crystal; space group; system; theory; remark; highest zone-center phonon [cm⁻¹]; measured
K2HOCl; P21/m; -; r2SCAN+D4; without LO-TO splitting; 3772; -
LuTaO4; P2/c; +2.4% uniaxial strain along [010]; r2SCAN meta-GGA; without LO-TO splitting; 821; -
HfPd; Cmcm; -; WC; without LO-TO splitting; 180; -
GaNi₂Si; P4/mmm; -; PET-OMat-S (machine-learned potential); without LO-TO splitting; 329; -
Al₃InN₄; Pmm2; -; DFT (PBEsol); without LO-TO splitting; 732; -
VCrIr3Ni3; P-6m2; -; r2SCAN meta-GGA; without LO-TO splitting; 275; -
HfMoRhTa; P4mm; -; PET-OMat-S (machine-learned potential); without LO-TO splitting; 230; -
CrO₃Zn; R3̄; -; SevenNet-0 (machine-learned potential); without LO-TO splitting; 546; -
gamma-N₄Si₃; Fd3̄m; [001], [110] shear strain component = +5.4%; r2SCAN meta-GGA; without LO-TO splitting; 992; unstrained N4Si3 (P63/m): highest zone-centre phonon 1047 cm⁻¹ (Raman)
AgAt₄In; I4̄; -; DFT (PBEsol); without LO-TO splitting; 151; -
RuY₃Zn₂; P4/mmm; -; DFT (PBEsol); without LO-TO splitting; 197; -
BaHfLi₂O₄; I4̄2m; at the lattice parameters of Li₂BaTiO₄; MACE-MPA-0 (machine-learned potential); without LO-TO splitting; 682; -
BaCaSr₂Te₄; Cmmm; -; r2SCAN meta-GGA; without LO-TO splitting; 175; -
AgFeO₄; I4̄; at the lattice parameters of RuAgO₄; MACE-MPA-0 (machine-learned potential); without LO-TO splitting; 490; -
Bi₂In₃; P3̄m1; -; MACE-MPA-0 (machine-learned potential); without LO-TO splitting; 97; -
A15 SnV₃; -; -; PET-MAD-S 1.6 (machine-learned potential); without LO-TO splitting; 262; -